DFT results

compound	symmetry	case	method	result	measured
glaucochroite (CaMnSiO4)	-	pH: 7	a Pourbaix diagram (r2SCAN+U, with tabulated energies of ions and oxides)	energy above the Pourbaix hull at pH = 7 and E = 1.23 V 0.23 eV/atom; fraction of non-O, non-H atoms dissolved or released as gas at pH 7 and 1.23 V 67 %; PBR based on oxygen-containing solid products (pH 7, 1.23 V) 0.3	-
cubic Laves phase LuAl2	Fd-3m	-	r2SCAN	crystallographic density D_x 6.65 g/cm3; decomposition energy ΔE_d (compound minus competing phases) -87 meV per atom; E_coh per atom 4.38 eV/atom; DOS at the Fermi level 0.56 per eV per atom	density 6.552 g/cm³ (X-ray density)
CaLu2Co9	R-3m	(01-18) surface	r2SCAN	surface formation energy 1.9 J m-2	-
NbWSe4	P-6m2, No. 187	-	r2SCAN	plasma energy (minimum over polarisation directions) 0.91 eV; E_p,mid/E_p,max of the three principal plasma energies 1; solar absorption efficiency of a flat surface 67 %; visible light transmittance of a film 10 nm thick 48 %; −ε′/ε″ (633 nm) 0.00; R at 633 nm 32 %	-
GaTa4Se8	F-43m	-	r2SCAN	crystallographic density D_x 8.32 g/cm3; decomposition energy ΔE_d (compound minus competing phases) 6 meV per atom; E_coh per atom 5.10 eV/atom; DOS at the Fermi level 0.56 per eV per atom	-
Bi3FeMo2O12 (bismuth iron molybdate)	C2/c, No. 15	-	r2SCAN+U	MFP above which phonons contribute half of κ_L at 300 K from the Boltzmann transport equation with r²SCAN+U 18.6 nm; r2SCAN+U BTE 4ph share of heat-carrying phonon scattering at T = 300 K 7.4 %	-
Fe9O10	P-1, No. 2	-	r2SCAN+U	bulk modulus B_0 165 GPa	-
Ca2Au3Ga2	Cmcm, No. 63	(041)-oriented surface	r2SCAN	surface formation energy 0.9 J m-2	-